hybrid DFT (HSE06) predicts that Li replacing Ga in indium gallium zinc oxide (R3m) (1 in 7) has a theoretical widest gap near the Fermi level of 2.277 eV, a theoretical gap between filled and empty levels of 0.284 eV, a net spin moment of the cell of 2 μB and a largest spin moment on one atom of 0.367 μB. In the lab, undoped InGaZnO4 (R-3m) shows a band gap of 3.27 eV (powder, optical gap).

hybrid DFT (HSE06) gives a neutral P-on-As antisite in Al5P4As (Cm) (50-atom cell) a theoretical widest gap near the Fermi level of 2.202 eV and a theoretical gap between filled and empty levels of 2.202 eV.

hybrid DFT (HSE06) predicts that Re substituting for Zr in ZrO2 (P42/nmc) (1 in 16) has a theoretical widest gap near the Fermi level of 2.022 eV, a theoretical gap between filled and empty levels of 1.861 eV and a net spin moment of the cell of 1 μB. Experiment gives undoped ZrO2 (tetragonal, P42/nmc) a band gap of 5.8 eV.

hybrid DFT (HSE06) predicts that Se replacing Ti in cubic strontium titanium oxide (1 in 8) (remark: doubtful: the cell's symmetry or starting geometry may have kept it from a lower structure) has a theoretical widest gap near the Fermi level of 1.612 eV and a theoretical gap between filled and empty levels of 1.612 eV. As measured, undoped SrTiO3 (Pm-3m) has a band gap of 3.2 eV (298 K).

DFT (r2SCAN) gives zirconium(IV) silicate (I4<sub>1</sub>/amd) a theoretical widest gap near the Fermi level of 5.235 eV and a theoretical gap between filled and empty levels of 5.235 eV. Experimentally, ZrSiO4 (I41/amd) has a band gap of 6.5 eV (body-centred tetragonal, approximate).

HSE12 gives Ba<sub>2</sub>IrNiO<sub>6</sub> (Fm-3m) a theoretical widest gap near the Fermi level of 2.025 eV, a theoretical gap between filled and empty levels of 2.025 eV and a largest spin moment on one atom of 1.780 μB.

optB88-vdW gives hafnium triselenide (P2<sub>1</sub>/m) a theoretical widest gap near the Fermi level of 0.337 eV and a theoretical gap between filled and empty levels of 0.337 eV. As measured, HfSe3 (P21/m) has a band gap of 1.02 eV.

DFT (PBEsol) gives Au replacing Ti (site 1 of 2) in La<sub>4</sub>Ti<sub>3</sub>O<sub>12</sub> (R-3) (1 in 6) (remark: doubtful) a theoretical widest gap near the Fermi level of 0.687 eV. When undoped La4Ti3O12 (R-3) is measured, the band gap is 3.95 eV (powder, diffuse reflectance onset).

rSCAN gives ordered AlP<sub>0.25</sub>As<sub>0.75</sub> (R3m) a theoretical widest gap near the Fermi level of 1.726 eV and a theoretical gap between filled and empty levels of 1.726 eV.

HSE12 gives copper zinc tin selenide (I-42m) a theoretical widest gap near the Fermi level of 1.067 eV and a theoretical gap between filled and empty levels of 1.067 eV. As measured, Cu2ZnSnSe4 (tetragonal, I-4) has a band gap of 1.0 eV.

DFT (LDA) gives a neutral missing S atom (next to 3 Cd and 1 Mg) in Mg<sub>2</sub>Cd<sub>3</sub>HgS<sub>6</sub> (Cm) (36-atom cell) a theoretical widest gap near the Fermi level of 1.452 eV and a theoretical gap between filled and empty levels of 1.452 eV.

hybrid DFT (HSE06) predicts that Ga substituting for Hg (site 1 of 2) in CuHg2AlSe4 (I-4) (1 in 8) has a theoretical widest gap near the Fermi level of 0.827 eV and a theoretical gap between filled and empty levels of 0.000 eV.

evGW0@r2SCAN gives a neutral In antisite on the Ga site (site 2 of 2) in InGa<sub>2</sub>P<sub>3</sub> (C2) (36-atom cell) (remark: doubtful: the k-mesh, or the interpolation on it, may be too coarse) a theoretical widest gap near the Fermi level of 1.941 eV and a theoretical gap between filled and empty levels of 1.941 eV.

DD-r2SCANH gives Bi replacing Sr in B1 strontium monoxide (1 in 16) a theoretical widest gap near the Fermi level of 4.505 eV and a theoretical gap between filled and empty levels of 0.000 eV. Measurements on undoped SrO (Fm-3m) find a band gap of 5.7 eV.

hybrid DFT (HSE06) gives Ga3Al2B3P8 (P222) a theoretical widest gap near the Fermi level of 1.534 eV and a theoretical gap between filled and empty levels of 1.534 eV.

r2SCAN+rVV10 gives Sb replacing Bi in CsGeBiBr<sub>6</sub> (P312) (25% Sb) a theoretical widest gap near the Fermi level of 2.994 eV and a theoretical gap between filled and empty levels of 2.994 eV.